Simulation summary

formula; symmetry; system; theory; remark; result; expt.
intermetallic CoAgAl2; P4/mmm; -; r2SCAN; -; "electronic DOS in a window of about ±0.2 eV centered on the Fermi energy 0.235 states/eV per atom; mean Fermi velocity ⟨v_F⟩ 8.942 10⁵ m/s; spin polarization near E_F 25.23 %; maximum atom-resolved spin moment 0.739 μ_B"; -
titanium vanadium nitride (Ti3V2N5); R-3m; under 10 GPa; PBEsol; -; volume 8.7 A^3/atom; -
HSe; P41212; -; rev-vdW-DF2; -; bulk modulus K 12 GPa; -
hafnium zirconium tin oxide (Hf2ZrSnO8); P-4m2; -; PBEsol; -; "density ρ 8.687 g/cm³; mean nearest-neighbour (NN) spacing 2.051 angstrom; length of lattice vector a 3.565 angstrom; cell parameter along the c axis 10.45 angstrom; avg. NN distance at the Sn site (4 neighbors) 2.059 angstrom"; -
zirconium tin oxide (Zr2Sn3O10); Cmmm; -; rigid-ion Morse (force field); -; bulk modulus K 231 GPa; -
ordered Li0.8Na0.2F; I4/mmm; +2.25% shear deformation between [001] and [100]; PW91; -; computed min. direct gap 7.987 eV; -
rubidium platinum carbide (Rb2PtC2); P-3m1; -; PBEsol; doubtful; hole effective mass (harmonic mean over directions) 0.395 mₑ; -
Sc2AlY3N6; P2/m; -; PET-OMat-S (machine-learned potential); -; "polycrystalline shear modulus in the Voigt-Reuss-Hill approximation 106.7 GPa; isotropic Young's modulus in the Voigt–Reuss–Hill (VRH) scheme 264.1 GPa; Poisson's ratio (Voigt–Reuss–Hill average) 0.237; isotropic aggregate V_P 7.795 km/s; polycrystalline transverse sound velocity 4.574 km/s; Debye temperature from elastic constants 647.2 K"; -
h-BN; P63/mmc; under uniaxial strain of +2% in the [11-20] direction; HSE06@PBE; -; computed bandgap energy 4.74 eV; unstrained BN (hexagonal, P63/mmc): band gap 6.4 eV (approximate)
InSr2NbO6; P4/mmm; -; PBEsol; doubtful: the gap is so narrow that the bands may be crossed or inverted; computed min. direct gap 1.790 eV; -
Cs2CuScBr6; P4/mmm; -; PBEsol; -; volume 30.4 A^3/atom; -
WSeTe; P-6m2; -; PBEsol; -; computed bandgap energy 0.64 eV; -
manganese tungsten oxide (Mn3WO6); P-1; -; PBE+U; -; volume 12.5 A^3/atom; Mn3WO6 (R-3): volume 11.96 Å³/atom (diffraction)
Zn4TeSSe2; P3m1; +2% biaxial strain in the (0001) plane, other dimensions held; LDA; -; computed min. direct gap 0.341 eV; -
PbTiCSn; Pmm2; under 3 GPa; PBEsol; doubtful; mean Fermi velocity ⟨v_F⟩ 4.108 10⁵ m/s; -
intermetallic Hf2Cr3Ir; P63/mmc; -; PBE; -; volume 15.2 A^3/atom; -